Calculated properties

PBEsol run on Ag1 La1 O7 Ta2 [P4/mmm] finished: volume per atom = 14.5 Å³ per atom
SevenNet-0+D3(BJ) (machine-learned potential) run on ordered K0.5Rb0.5BiF4 [P2/m] finished: volume per atom = 17.8 Å³ per atom
PBE run on Al3 C4 Ti2 [P63/mmc], +1% isotropic strain within the (11-20) plane finished: volume per atom = 11.0 Å³ per atom
PBEsol run on rock-salt VC finished: volume per atom = 8.8 Å³ per atom; vs experimental value: volume 9.14 Å³/atom (diffraction)
PBEsol run on Os [P63/mmc], at 5 GPa finished: volume per atom = 13.8 Å³ per atom; vs experimental value: Os (P63/mmc) at ambient pressure: volume 13.99 Å³/atom (diffraction)
r2SCAN run on Ge3 S3 Sb2 Te3 [Cm], -0.75% isotropic strain within the (100) plane finished: volume per atom = 28.1 Å³ per atom
PBEsol run on alpha-Mg2SiO4, 4.5 GPa finished: volume per atom = 10.0 Å³ per atom; vs experimental value: Mg2SiO4 (Pnma) at ambient pressure: volume 10.34 Å³/atom (diffraction)
PW91 run on PbGe [P63/mmc] finished: volume per atom = 27.3 Å³ per atom
r2SCAN run on L12 TiPt3 finished: volume per atom = 15.1 Å³ per atom; vs experimental value: volume 14.80 Å³/atom (diffraction)
PBE run on TiTaSi4 [Pmma] finished: volume per atom = 14.8 Å³ per atom
RPBE run on hexagonal MnNiGe [P63/mmc] finished: volume per atom = 13.1 Å³ per atom
PBE run on Tl2CO [P3m1] finished: volume per atom = 19.6 Å³ per atom
MACE-MPA-0+D3(BJ) (machine-learned potential) run on ordered Ge1.5Si1.5N4 [C2], -2% isotropic strain within the (100) plane finished: volume per atom = 10.3 Å³ per atom
LDA run on B1 In1 Zr2 [P63/mmc] finished: volume per atom = 18.8 Å³ per atom
PBE run on Mg2 Pb1 [Fm-3m], +1.5% isotropic strain within the (001) plane finished: volume per atom = 28.0 Å³ per atom; vs experimental value: unstrained Mg2 Pb1 (Fm-3m): volume 26.38 Å³/atom (293 K, diffraction)
LDA run on ordered AlSe0.5S0.5 [Pmn21] (remark: doubtful: it relaxed to a cell whose proportions differ from the given one's by over 8%) finished: volume per atom = 23.0 Å³ per atom
PET-MAD-S 1.6 (machine-learned potential) run on Ge2 La1 Pd2 [I4/mmm], 6 GPa finished: volume per atom = 18.3 Å³ per atom
PBEsol run on C3 Ta2 W1 [Cmcm] finished: volume per atom = 10.7 Å³ per atom
PBE run on GaAl2BN4 [P3m1] finished: volume per atom = 9.8 Å³ per atom
SevenNet-l3i5 (machine-learned potential) run on Ge6 Nb1 Si4 Sn1 [C222] finished: volume per atom = 23.6 Å³ per atom
PBEsol run on Mn3Cd3O8 [C2/m] finished: volume per atom = 12.0 Å³ per atom
PBE+D3(BJ) run on ZrPtS4 [P2/m], +3% uniaxial strain along [010] finished: volume per atom = 19.8 Å³ per atom
PBE+D3 run on Ba1 Cu2 S2 [I4/mmm], -2% strain applied along the [100] axis finished: volume per atom = 18.9 Å³ per atom; vs experimental value: unstrained Ba1 Cu2 S2 (Pnma): volume 19.51 Å³/atom (diffraction)
MS2 run on ordered LiMg0.5Cd0.5 [Fm-3m] finished: volume per atom = 18.1 Å³ per atom